| Formula | Space group | System | Theory | Calculated band gap [eV] | measured |
|---|---|---|---|---|---|
| MgZn3S4 | Pm | +2.4% uniaxial strain along [010], other dimensions held | PBE+D4 | 2.3 | Zn0.75Mg0.25S (alloy, P63mc): band gap 3.95 eV (film, 300 K, optical transmission) |